With r²SCAN+rVV10, we obtain for trigonal La$_2$SiF$_2$ [P$\bar{3}$m1] a theoretical band-gap energy of 0.28 eV.
Calculations on monoclinic Rb$_7$AgCrMo$_7$Sb$_8$O$_{48}$ [Cm] with HSE06 hybrid DFT yield a theoretical band-gap energy of 2.42 eV.
With DD-r²SCANH with spin-orbit coupling, we obtain for Li8Ba3Ca3Si4N12 [C2/m] a theoretical band-gap energy of 2.18 eV.
With G0W0 with spin-orbit coupling, we obtain for NaLiSbAsO6 [R3] a theoretical band-gap energy of 6.07 eV.
Calculations on LiAsTeO6 [P42nm] with HSE06 hybrid DFT yield a theoretical band-gap energy of 2.74 eV.
With HSE06 hybrid DFT, we obtain for hexagonal Ho$_3$CuSiSe$_7$ [P6$_3$] (remark: 4f levels left out) a theoretical band-gap energy of 2.55 eV.
With HSE06 hybrid DFT, we obtain for cubic CoS [F$\bar{4}$3m] a theoretical band-gap energy of 2.30 eV.
With HSE06 hybrid DFT, we obtain for monoclinic Mg$_7$Zn$_8$AlOF$_{31}$ [Cm] a theoretical band-gap energy of 4.95 eV.
Calculations on tetragonal Y$_2$MnIr$_5$B$_2$ [P4/mbm] with r2SCAN meta-GGA yield a theoretical band-gap energy of 0.00 eV.
With HSE06 hybrid DFT, we obtain for monoclinic HfTi$_2$O$_6$ [C2/m] a theoretical band-gap energy of 4.66 eV.
With HSE06 hybrid DFT, we obtain for mullite-type Bi$_2$Ga$_4$O$_9$ a theoretical band-gap energy of 4.20 eV. In experiments on it, the band gap is 2.75 eV (powder).
Calculations on tetragonal GdPaO$_4$ [I4$_1$/amd] with HSE06 hybrid DFT yield a theoretical band-gap energy of 4.37 eV.
With G0W0 with spin-orbit coupling, we obtain for HgTiO3 [R-3c] a theoretical band-gap energy of 2.49 eV.
With r2SCAN meta-GGA, we obtain for Pd5Au3InSn [C2/m] a theoretical band-gap energy of 0.00 eV.
Calculations on AgCuZnSiS4 [Pna21] with HSE06 hybrid DFT yield a theoretical band-gap energy of 2.90 eV.
Calculations on monoclinic SrY$_2$F$_8$ [C2/m] with r²SCAN0 yield a theoretical band-gap energy of 10.71 eV.